Calculated properties

We ran PBEsol on C5HfSi4 (I-4) and found that its Debye temperature (elastic) is 669.5 K.
When rock-salt HgTe (Fm-3m) (NaCl-type starting structure) is calculated with PBEsol, the DOS near E_F (about ±0.4 eV) is 0.524 states/eV per atom, the VRH shear modulus G is 19.60 GPa, the Young's modulus E in the Hill approximation is 52.99 GPa, the C11 is 101.4 GPa, the C12 is 38.78 GPa and the C44 is 14.20 GPa. When HgTe (F-43m) is measured, the shear modulus is 14.7 GPa and the Young's modulus is 39.4 GPa (290 K, Hill average from single-crystal stiffnesses).
When hexagonal WO3 (P6/mmm) is calculated with PBE0@PBE, the calculated VBM–CBM gap is 2.80 eV. Experimentally, WO3 (P6/mmm) has a band gap of 2.81 eV (nanostructure, UV-vis diffuse reflectance).
We ran PET-MAD-S 1.6 (machine-learned potential) on C2HfZr (P4/mmm) (under uniaxial strain of -1.2% in the [001] direction) and found that its energy relative to the unstrained structure is 2.594 meV/atom and its tension-positive uniaxial stress is -5.532 GPa.
When a two-dimensional crystal of BiSbSe3 (biaxial in-plane strain ε = +1.2%) is calculated with PBE, the mean NN distance is 2.892 Å, the separation of the outermost nuclei along the surface normal is 6.890 Å, the minimum distance from Se to its nearest neighbors is 2.834 Å and the longest Se bond length in the first coordination shell is 3.104 Å.
When GeO8Si3 (C2) (uniaxial strain ∥ [010]: +1.6%, transverse dimensions constant) is calculated with HSE06@PBE, the calculated E_g (direct) is 6.809 eV.
When CuSbCl4 (P2/m) is calculated with LDA, the formation energy from the elements is -0.83 eV/atom.
We ran LDA on tetragonal BaO3Ti (P4mm) and found that its formation energy from the elements is -3.52 eV/atom. In the lab, it shows a formation enthalpy of -1659.8 kJ/mol (298 K).
We ran rSCAN on a two-dimensional crystal of SSeSn and found that its calculated VBM–CBM gap is 1.26 eV.
When BrCrS (Pmmn) is calculated with LDA (remark: doubtful: the gap is so narrow that the bands may be crossed or inverted), the calculated VBM–CBM gap is 0.11 eV. In experiments on it, the optical gap is 1.37 eV (20 K, exciton resonance from polarised reflectance).
When Be5O6Zn (Cm) is calculated with PBE, the calculated VBM–CBM gap is 4.05 eV.
When SiTa2Zn (Pmmm) is calculated with PBE, the calculated VBM–CBM gap is 0.00 eV.
We ran PET-OMat-S+D3(BJ) (machine-learned potential) on AlGa2N3 (Cmc21) (under uniaxial strain of +3.6% in the [010] direction) and found that its energy relative to the unstrained structure is 13.28 meV/atom and its tension-positive uniaxial stress is 10.63 GPa.
When PdSeTe (P3m1) is calculated with LDA (remark: doubtful: it includes the strain energy of another functional's geometry), the formation energy from the elements is -0.32 eV/atom.
We ran PBE on nickeline (NiAs) (P63/mmc) and found that its formation energy from the elements is -0.29 eV/atom. As measured, it has a formation enthalpy of -72 kJ/mol (hexagonal, 298 K).
We ran PBEsol on CdCu2S4Ti (I-42m) ((110)-plane biaxial strain: -0.75%) and found that its length of lattice vector a is 5.440 Å, its c-axis lattice parameter is 10.48 Å, its mass density is 4.453 g/cm³, its mean NN distance is 2.301 Å, its minimum distance from Cd to its nearest neighbors is 2.507 Å and its longest Cd bond length in the first coordination shell is 2.507 Å.